Calculated properties

Li2IBr·2H2O (Pmm2, no. 25) by r2SCAN+rVV10 shifted to the HSE06 gap -> static refractive index n(0) 1.77, ion-clamped dielectric constant 3.13, index of refraction n for 589 nm light 1.80, Δn(λ → ∞) 0.076, birefringence at 589 nm 0.081, νd 34
Cs3(HPO4)(H2PO4) (Cm, no. 8) by r2SCAN shifted to the HSE06 gap -> static refractive index n(0) 1.57, ion-clamped dielectric constant 2.46, index of refraction n for 589 nm light 1.58, Δn(λ → ∞) 0.035, birefringence at 589 nm 0.035, νd 75
Ni4TiGeO8 (F-43m, no. 216) by r2SCAN+U shifted to the HSE06 gap -> static refractive index n(0) 2.07, ion-clamped dielectric constant 4.27, index of refraction n for 589 nm light 2.12, νd 29, optical absorption edge at 1 μm⁻¹ (direct transitions only) 4.57 eV, computed blueshift of the absorption onset from the bandgap 0.39 eV
double perovskite Sr2FeSbO6 (P21/c, no. 14) by r2SCAN+U shifted to the HSE06 gap -> static refractive index n(0) 2.02, ion-clamped dielectric constant 4.08, index of refraction n for 589 nm light 2.08, Δn(λ → ∞) 0.016, birefringence at 589 nm 0.018, νd 22
InCl2F (Immm, no. 71) by r2SCAN+rVV10 shifted to the HSE06 gap -> static refractive index n(0) 1.75, ion-clamped dielectric constant 3.05, index of refraction n for 589 nm light 1.77, Δn(λ → ∞) 0.176, birefringence at 589 nm 0.191, νd 39
LiBaGaSb2 (I-4m2, no. 119) by r2SCAN+rVV10 shifted to the HSE06 gap -> static refractive index n(0) 4.11, ion-clamped dielectric constant 16.9, index of refraction n for 589 nm light 3.95, Δn(λ → ∞) 0.773, birefringence at 589 nm 0.450, optical absorption edge at 1 μm⁻¹ (direct transitions only) 0.37 eV
K2TbDyTe4 (P2/m) by r2SCAN+rVV10 shifted to the HSE06 gap -> static refractive index n(0) 2.51, ion-clamped dielectric constant 6.28, index of refraction n for 589 nm light 2.81, Δn(λ → ∞) 0.176, birefringence at 589 nm 0.323, optical absorption edge at 1 μm⁻¹ (direct transitions only) 2.84 eV
RbBiZnO3 (P21/m, no. 11) by r2SCAN shifted to the HSE06 gap -> static refractive index n(0) 1.94, ion-clamped dielectric constant 3.75, index of refraction n for 589 nm light 1.99, Δn(λ → ∞) 0.175, birefringence at 589 nm 0.198, νd 22
Cu2MnSnSe2S2 (C2, no. 5) by r2SCAN shifted to the HSE06 gap -> static refractive index n(0) 2.93, ion-clamped dielectric constant 8.60, index of refraction n for 589 nm light 3.32, Δn(λ → ∞) 0.130, birefringence at 589 nm 0.343, optical absorption edge at 1 μm⁻¹ (direct transitions only) 1.13 eV
Al(SH)S (Pm, no. 6) by r2SCAN+rVV10 shifted to the HSE06 gap -> static refractive index n(0) 2.03, ion-clamped dielectric constant 4.10, index of refraction n for 589 nm light 2.08, Δn(λ → ∞) 0.029, birefringence at 589 nm 0.036, νd 27
γ-elemental nitrogen by r2SCAN+rVV10 shifted to the HSE06 gap -> static refractive index n(0) 1.36, ion-clamped dielectric constant 1.84, index of refraction n for 589 nm light 1.36, Δn(λ → ∞) 0.131, birefringence at 589 nm 0.135, νd 79; vs experiment: N2 (Pa-3): electronic permittivity = 1.51 (11 K, THz pulsed spectroscopy and FTIR); N2 (solid): refractive index = 1.22 (at 488 nm, 60 K)
YSnF7 (P21, no. 4) by r2SCAN shifted to the HSE06 gap -> static refractive index n(0) 1.45, ion-clamped dielectric constant 2.09, index of refraction n for 589 nm light 1.45, Δn(λ → ∞) 0.014, birefringence at 589 nm 0.015, νd 89